{"compound": "zinc monoxide", "system": "under biaxial strain of +0.8% in the (0001) plane", "method": "PBEsol", "lattice parameter along the a axis [angstrom]": 3.263, "lattice parameter c [angstrom]": 5.183, "ρ_calc [g cm⁻³]": 5.654, "nearest-neighbor distance averaged over all atoms [angstrom]": 1.979, "shortest bond length from O to its first coordination sphere [angstrom]": 1.979, "largest O–ligand distance in the first coordination shell [angstrom]": 1.986, "experiment": "unstrained ZnO (P63mc): a = 3.249, c = 5.206 Å; unstrained ZnO (hexagonal, P63mc): density 5606 kg/m³ (293 K)"}
{"compound": "B2 MgY", "space_group": "Pm-3m", "system": "uniaxial [110] strain of +0.8%", "method": "PBEsol", "lowest zone-center optical phonon frequency (negative if imaginary) [1/cm]": 225.6, "λ_ep": 0.514, "average distance an electron travels between collisions at 300 K [nm]": 2.686}
{"compound": "zincblende cadmium monosulfide", "system": "under biaxial strain of +1% in the (111) plane", "method": "MACE-MPA-0 (machine-learned potential)", "cell volume per atom [Å^3/atom]": 26.6, "experiment": "unstrained CdS (F-43m): volume 24.81 Å³/atom (diffraction)"}
{"compound": "strontium tin telluride SrSnTe2", "space_group": "P4/mmm", "method": "PBEsol", "compression modulus [GPa]": 40}
{"compound": "rubidium azide", "space_group": "P4/mmm", "system": "+3% biaxial (100) strain at constant perpendicular cell length", "method": "r2SCAN", "E(ε) − E(0) [meV atom⁻¹]": 5.502, "mean biaxial stress (tension positive) [GPa]": 1.702}
{"compound": "germanium", "method": "PBE", "Poisson's ratio ν_H in the Hill approximation": 0.206, "longitudinal sound velocity v_l (polycrystalline) [km s⁻¹]": 4.830, "polycrystalline transverse sound velocity [km s⁻¹]": 2.940, "Θ_D (elastic) [K]": 334.4, "experiment": "Poisson's ratio 0.207 (isotropic average of measured elastic constants), longitudinal speed of sound 5.41 km/s, transverse speed of sound 3.2 km/s (cubic), Debye temperature 373 K (calorimetric)"}
{"compound": "zinc monoselenide", "system": "under biaxial strain of +1.5% in the (001) plane", "method": "PBEsol", "lowest zone-center optical phonon frequency (negative if imaginary) [1/cm]": 203.8, "Tr(κ_L)/3 at 300 K [W/(m·K)]": 17.93, "lattice contribution to the thermal conductivity normal to the c axis at 300 K [W/(m·K)]": 18.34, "lattice thermal conductivity κ_L along c at 300 K [W/(m·K)]": 17.12, "mean κ_lat of the monoisotopic crystal at T = 300 K [W/(m·K)]": 18.88, "experiment": "unstrained ZnSe (F-43m): thermal conductivity 0.19 W/(cm K) (298 K), thermal conductivity 0.19 W/(cm K) (300 K, lattice part); unstrained ZnSe (sphalerite, F-43m): thermal conductivity 19 W/(m K)"}
{"compound": "intermetallic Li3Al2", "space_group": "R-3m", "method": "PET-OMAD-S (machine-learned potential)", "single-crystal elastic constant C44 [GPa]": 26.78, "Poisson's ratio ν_H in the Hill approximation": 0.170, "longitudinal sound velocity v_l (polycrystalline) [km s⁻¹]": 7.164, "polycrystalline transverse sound velocity [km s⁻¹]": 4.516, "Θ_D (elastic) [K]": 588.0}
{"compound": "Be2C", "space_group": "Fm-3m", "system": "+0.8% biaxial strain in the (001) plane", "method": "PBEsol", "compression modulus [GPa]": 196}
{"compound": "GeSi2Sn", "space_group": "Fmm2", "system": "uniaxial [010] strain of -1.5%", "method": "PBEsol", "compression modulus [GPa]": 66}
{"compound": "strontium gallium tin hydride SrGaSnH", "space_group": "P3m1", "system": "uniaxial [0001] strain of +3%", "method": "r2SCAN", "average transverse strain [%]": -0.357}
{"compound": "rocksalt rubidium chloride", "space_group": "Fm-3m", "system": "at 2 gigapascals", "method": "PBE", "Voigt–Reuss–Hill shear modulus [GPa]": 9.06, "E_VRH [GPa]": 24.12, "single-crystal elastic constant C11 [GPa]": 55.34, "single-crystal elastic constant C12 [GPa]": 7.85, "single-crystal elastic constant C44 [GPa]": 4.12, "experiment": "RbCl (Fm-3m) at ambient pressure: C11 36.46 GPa (295 K), C44 4.7 GPa (single crystal, 300 K); RbCl (cubic, Fm-3m) at ambient pressure: shear modulus 7.5 GPa (polycrystal, 293 K), Young's modulus 21 GPa (polycrystal, 293 K); RbCl (rocksalt, Fm-3m) at ambient pressure: C12 6.3 GPa"}
{"compound": "γ-molybdenum monocarbide", "system": "at 2.5 gigapascals", "method": "PBEsol", "remark": "without LO-TO splitting", "highest-frequency Γ mode without LO–TO splitting [1/cm]": 615}
{"compound": "rock-salt MgSe", "space_group": "Fm-3m", "method": "PBE+D3", "cell volume per atom [Å^3/atom]": 20.4}
{"compound": "PbZnS2", "space_group": "P-4m2", "method": "PBEsol", "electron effective mass [m₀]": 0.34}
{"compound": "columbium carbide", "space_group": "Pm-3m", "method": "r2SCAN", "DOS within ~0.2 eV of E_F [states/eV per atom]": 1.010}